Calculated properties

4H-carborundum, (112̄0) in-plane biaxial strain of +1% by GW (G₀W₀@PBE) => calculated band gap 2.93 eV; vs expt.: unstrained SiC (4H, P63mc): band gap 3.26 eV (300 K)
Ni6GaAl [P4/mmm], at 1.5 GPa by r2SCAN => density of states within about 0.2 eV of the Fermi level 0.576 states/eV per atom, spin polarisation near the Fermi level -62.20 %, largest spin moment on one atom 0.335 μB
MgCd₃Te₄ [Amm2] by PBE => density 5.057 g/cm³, mean distance to the nearest neighbour 2.843 Å, lattice constant a 4.666 Å, lattice constant b 9.319 Å, lattice constant c 13.17 Å, mean distance from the Te site to its 4 nearest neighbours 2.854 Å
rock-salt potassium fluoride, ε_[001] = +2%, uniaxial by r2SCAN+D3(BJ)-ATM => volume 18.8 Å³/atom; vs expt.: unstrained KF (Fm-3m): volume 19.11 Å³/atom (diffraction)
Pb2ZrSnO6 [Amm2], -1% biaxial strain in the (100) plane by r2SCAN => mean electron mass 0.46 m_e
Hf₂CSn MAX phase [P6₃/mmc] by PBE => lattice constant a 3.347 Å, lattice constant c 14.47 Å, density 11.54 g/cm³, mean distance to the nearest neighbour 2.485 Å; vs expt.: a = 3.32, c = 14.388 Å, density 11.8 g/cm³
bcc columbium by GFN1-xTB (tight binding) => shear modulus (Hill average) 33.89 GPa, Young's modulus (Hill average) 91.44 GPa, elastic constant C11 141.7 GPa, elastic constant C12 80.70 GPa, elastic constant C44 36.34 GPa, Poisson's ratio (Hill average) 0.349; vs expt.: shear modulus 38 GPa (bcc), Young's modulus 108 GPa (A2), C11 246 GPa (single crystal, 300 K), C12 129 GPa (bcc), C44 28.7 GPa (bcc, 298 K), Poisson's ratio 0.397 (293 K, isotropic aggregate)
CsKH6HfO6 [R3] by r2SCAN => density 4.285 g/cm³, mean distance to the nearest neighbour 1.301 Å, lattice constant a 6.952 Å
wurtzite gallium mononitride [P6₃mc], +1.5% equibiaxial strain in (0001), other strain components zero by Tersoff (force field) (remark: without LO-TO splitting) => top optical phonon 758 cm-1; vs expt.: unstrained GaN (P63mc): highest zone-centre phonon 692 cm⁻¹ (300 K, inelastic x-ray scattering)
Nb₂Cr₂CN [P4mm], +3% [100] uniaxial strain, lateral dimensions fixed by PBEsol => mean distance to the nearest neighbour 2.048 Å, shortest distance from N to its first shell of neighbours 1.969 Å, longest distance from N to its first shell of neighbours 2.246 Å
CrGaO₃ [R32], (0001) in-plane biaxial strain of +2.25% by PBE => largest spin moment on one atom 2.953 μB
copper monoxide [P6₃/mmc], (0001) in-plane biaxial strain of +1% by LDA (remark: doubtful: it relaxed to a cell whose proportions differ from the given one's by over 8%) => volume 11.1 Å³/atom; vs expt.: unstrained CuO (C2/c): volume 10.13 Å³/atom (diffraction)
ScGa₄BN₆ [P3m1] by PBEsol => volume 11.0 Å³/atom
NiSe [R3m] by LDA => volume 14.9 Å³/atom; vs expt.: NiSe (P63/mmc): volume 15.55 Å³/atom (diffraction)
GeSc₄Te₇ [P3̄m1], +1.6% equibiaxial strain in (0001), other strain components zero by LAK => hole mass (harmonic mean over directions) 0.466 m_e
NiCu₃ [Cmmm], (100) in-plane biaxial strain of -2.4% by PBE => density of states within about 0.2 eV of the Fermi level 0.524 states/eV per atom, mean Fermi velocity 4.830 10⁵ m/s, energy relative to the unstrained cell 11.69 meV/atom, mean in-plane stress, positive in tension -6.471 GPa
CsRbSn₂Br₆ [P4/mmm], (100) in-plane biaxial strain of +3% by r2SCAN => volume 41.7 Å³/atom
ZrRuSi [P6̄2m], (0001) in-plane biaxial strain of -3% by r2SCAN => calculated band gap 0.00 eV; vs expt.: unstrained ZrRuSi (Fe2P type, P-62m): band gap 0 eV (a metal, no gap)
Sn₂ZnSeTe₂ [P3̄m1] by PET-OMAD-S (machine-learned potential) => volume 26.4 Å³/atom
YSc₂In₂N₅ [Immm], (001) in-plane biaxial strain of +1.6% by PBE (remark: without LO-TO splitting) => top optical phonon 562 cm-1
InAl3O6 [R3] by HSE06 => calculated band gap 5.46 eV
Ga3Al3AsP5 [P1], at 2 GPa by GW (G₀W₀@PBE) => calculated band gap 2.04 eV
CdZn₅SeTe₅ [P3m1] by PBEsol => hole mass (harmonic mean over directions) 0.242 m_e
BaAl₂HfO₆ [R32] by HSE06@PBE => calculated band gap 5.05 eV
SnSi₇C₈ [R3m], shear strain of +2.4% between the [0001] and [11̄00] directions by GFN1-xTB (tight binding) => mean electron mass 0.86 m_e
RuNiAl₂ [Cmmm], ε_[100] = +3%, uniaxial by PET-MAD-S 1.6 (machine-learned potential) => volume 12.7 Å³/atom
MgInAlO₄ [Imma], ε_[001] = +1%, uniaxial by PBEsol => longest distance from Al to its first shell of neighbours 1.987 Å, mean transverse strain -0.373 %
FeIr [R3̄m], (0001) in-plane biaxial strain of -1.5% by PBE => largest spin moment on one atom 2.535 μB
MgHgAl₄O₈ [F4̄3m] by MACE-MPA-0 (machine-learned potential) => shear modulus (Hill average) 70.83 GPa, Young's modulus (Hill average) 186.5 GPa, elastic constant C11 228.5 GPa, elastic constant C12 140.0 GPa, elastic constant C44 97.11 GPa
GeSi₂O₆ [C222], (001) in-plane biaxial strain of -1.2% by CHGNet 0.3.0 (machine-learned potential) => energy relative to the unstrained cell 1.360 meV/atom, mean in-plane stress, positive in tension -1.198 GPa
WMoO₆ [P4mm] by r2SCAN (remark: doubtful) => hole mass (harmonic mean over directions) 1.601 m_e
Hf₃ZrO₈ [Amm2] by r2SCAN => calculated smallest direct gap 5.061 eV